Ba2MnTe3 (Pnma): calculated and measured properties

Volume
- calculated, SCAN: 36.88 Å³/atom
- calculated, r²SCAN+rVV10: 36.32 Å³/atom
- calculated, r²SCANh: 37.3 Å³/atom
- calculated, r2SCAN: 37.17 Å³/atom
- lab: 36.36 Å³/atom (diffraction)